Computed values

With DFT (PBEsol), we obtain for Si1 Sn3 (1 1 0) (I-42d, No. 122) (11.2 Å slab) a density of states within about 0.2 eV of the Fermi level of 0.385 states/eV per atom.
With DFT (PBE), we obtain for substitutional titanium on the niobium site (Ti_Nb) (site 3 of 3) in C1 N1 Nb1 W1 (P3m1, No. 156) (Ti doping level: 16.7%) a density of states within about 0.4 eV of the Fermi level of 0.424 states/eV per atom, a spin polarisation near the Fermi level of 4.27 %, a net spin moment of the cell of 0.601 μB and a largest spin moment on one atom of 0.366 μB.
Calculations on Al1 N4 P1 Sc2 Y2 (Imm2, No. 44) with PET-OMat-S (machine-learned potential) yield a formation energy of -1.41 eV per atom.
With optB88-vdW, we obtain for La1 Nb1 O8 Si2 (1 0 0) (I-4m2, No. 119) (10.3 Å slab) an ionization energy of 7.06 eV.
Calculations on a neutral hafnium-on-tin antisite (Hf_Sn) in Hf1 S4 Sn1 (Imma, No. 74) (24-atom supercell, referenced to the pure elements) with DFT (PBE) yield a formation energy of -3.79 eV.
With DFT-LDA, we obtain for C5 Nb2 Ta3 (C2/m, No. 12) a density of states within about 0.4 eV of the Fermi level of 0.343 states/eV per atom.
Calculations on C2 Si1 Zr1 (11-20) (P63mc, No. 186) (8.4 Å slab) with DFT (PBE) yield an electron affinity of 3.02 eV.
Calculations on Ge4 Se1 Sn3 Te6 (Cm, No. 8) with DFT (r2SCAN) yield a calculated widest gap near the Fermi level of 0.457 eV and a calculated gap between filled and empty levels of 0.457 eV.
With HSE06@PBE, we obtain for monoclinic GaAlO3 (1 0 0) (17.5 Å slab) a calculated smallest direct gap of 4.993 eV. Experiment gives GaAlO3 (alloy, R-3c) a band gap of 6.45 eV (film, XPS energy-loss onset).
Calculations on Li4 Nb1 O12 Ta3 (R3, No. 146) with DFT (PBE) yield a formation energy of -2.70 eV per atom.
Calculations on K1 Mo3 S3 (0001) (P63/m, No. 176) (8.8 Å slab) with DFT-LDA yield a surface energy of 1.27 J/m².
Calculations on a boron substitutional (B_C) in a sheet of C (B doping level: 12.5%) with hybrid DFT (HSE06) (remark: doubtful: the moment doesn't fit the electron count, so bands are partly filled on this k-mesh) yield a calculated widest gap near the Fermi level of 0.242 eV, a calculated gap between filled and empty levels of 0.000 eV, a net spin moment of the cell of 0.556 μB and a largest spin moment on one atom of 0.105 μB.